{"compound": "PtNi3GeSi3", "space_group": "Pm", "system": "under biaxial strain of +1% in the (001) plane", "method": "PET-OMat-S (machine-learned potential)", "volume per atom [Å³ per atom]": 13.5}
{"compound": "SrHfMn2Ga10", "space_group": "Pmmm", "system": "+2.4% biaxial strain in the (001) plane", "method": "PBEsol", "D(E) averaged from about 0.4 eV below to about 0.4 eV above EF [states/eV per atom]": 0.634}
{"compound": "SnPtS2Te2", "space_group": "P2/m", "system": "under biaxial strain of -1.5% in the (001) plane", "method": "TPSS", "D(E) averaged from about 0.2 eV below to about 0.2 eV above EF [states/eV per atom]": 0.244}
{"compound": "ordered TiSi0.75Ge0.25", "space_group": "P2/m", "method": "LDA", "D(E) averaged from about 0.2 eV below to about 0.2 eV above EF [states/eV per atom]": 0.538}
{"compound": "ordered W0.5Mo0.5N", "space_group": "R3", "system": "under biaxial strain of -1.2% in the (11-20) plane", "method": "MACE-MPA-0 (machine-learned potential)", "volume per atom [Å³ per atom]": 9.8}
{"compound": "cuprite-type silver oxide", "system": "sheared by +2.4% between the [001] and [110] axes", "method": "PBEsol", "remark": "without LO-TO splitting", "highest-frequency Γ mode without LO–TO splitting [cm-1]": 566, "measured": "unstrained Ag2O (Pn-3m): highest zone-centre phonon = 540 cm⁻¹ (powder, 300 K, far-infrared absorption)"}
{"compound": "lithium hexachloroniobate (LiNbCl6)", "space_group": "R-3", "system": "-2.4% [0001] uniaxial strain", "method": "GW (G0W0 from PBE)", "theoretical energy gap [eV]": 3.70}
{"compound": "In3Al2As5", "space_group": "Cm", "system": "+1.5% biaxial strain in the (001) plane, other dimensions held", "method": "PBEsol", "energy relative to the unstrained structure [meV/atom]": 5.032, "average in-plane normal stress (+ tensile, − compressive) [GPa]": 2.024}
{"compound": "Ga2ScB3P6", "space_group": "P3m1", "method": "PBE", "volume per atom [Å³ per atom]": 16.5}
{"compound": "La5LuO9", "space_group": "R3", "method": "PBEsol", "E_f [eV/atom]": -3.51}
{"compound": "PbSi2C2Sn", "space_group": "Imm2", "method": "PET-OMAD-S (machine-learned potential)", "lowest optical-branch frequency at the BZ center (negative for an imaginary mode) [cm-1]": -34.93}
{"compound": "bcc iron", "space_group": "Im-3m", "method": "AM05", "D(E) averaged from about 0.2 eV below to about 0.2 eV above EF [states/eV per atom]": 0.933, "average electron speed at the Fermi level [10⁵ m/s]": 4.130, "spin polarization near the Fermi level [%]": 46.75, "Hill-averaged shear modulus GH [GPa]": 95.77, "Hill-averaged Young's modulus [GPa]": 249.0, "C11 [GPa]": 298.7, "measured": "shear modulus = 78 GPa (polycrystal, 300 K), Young's modulus = 200 GPa (α), C11 = 237 GPa (bcc, 250 K)"}
{"compound": "MoReTe4", "space_group": "P-6m2", "method": "r²SCAN", "maximum local spin moment [Bohr magnetons]": 0.894}
{"compound": "In4Ga2As3Sb3", "space_group": "Amm2", "system": "under an applied pressure of 3 GPa", "method": "PBEsol", "D(E) averaged from about 0.4 eV below to about 0.4 eV above EF [states/eV per atom]": 0.307}
{"compound": "CoAg3", "space_group": "Pmm2", "method": "EAM (force field)", "volume per atom [Å³ per atom]": 15.7}
{"compound": "Nb3Mo3Co7", "space_group": "R3m", "method": "LDA", "D(E) averaged from about 0.4 eV below to about 0.4 eV above EF [states/eV per atom]": 1.166}
{"compound": "GaAlB2N4", "space_group": "Amm2", "system": "+2% [100] uniaxial strain", "method": "PBEsol", "volume per atom [Å³ per atom]": 8.3}
{"compound": "Ba2AlTaO6", "space_group": "Fm-3m", "system": "started as C2/m", "method": "MACE-MPA-0 (machine-learned potential)", "volume per atom [Å³ per atom]": 13.0}
{"compound": "inverse spinel magnesium orthostannate", "space_group": "Imma", "method": "PET-OMat-S (machine-learned potential)", "Hill-averaged shear modulus GH [GPa]": 67.68, "Hill-averaged Young's modulus [GPa]": 173.0, "Poisson's ratio (Voigt–Reuss–Hill average)": 0.278, "aggregate compressional wave velocity VP [km/s]": 6.933, "polycrystalline transverse sound velocity [km/s]": 3.844, "ΘD (elastic) [K]": 557.1, "measured": "Mg2SnO4 (spinel, Fd-3m): longitudinal speed of sound = 6.83 km/s (polycrystal), transverse speed of sound = 3.91 km/s (polycrystal)"}
{"compound": "sodium bismuth titanate (NaBiTi2O6)", "space_group": "C2/m", "system": "under biaxial strain of -2% in the (100) plane", "method": "PBE", "volume per atom [Å³ per atom]": 15.4}
{"compound": "rhombohedral Ba2BiTaO6", "method": "RPBE", "E_f [eV/atom]": -2.37}
{"compound": "TaSnPtS6", "space_group": "P3m1", "method": "rev-vdW-DF2", "volume per atom [Å³ per atom]": 20.4}
{"compound": "LiInV2O6", "space_group": "P4/mmm", "method": "PBEsol", "E_f [eV/atom]": -2.04}
{"compound": "molybdenum disulfide (MoS2)", "system": "sheet, uniaxial Δa/a0 = +1%, with a the shortest lattice vector", "method": "MACE-MPA-0 (machine-learned potential)", "lowest optical-branch frequency at the BZ center (negative for an imaginary mode) [cm-1]": 251.5}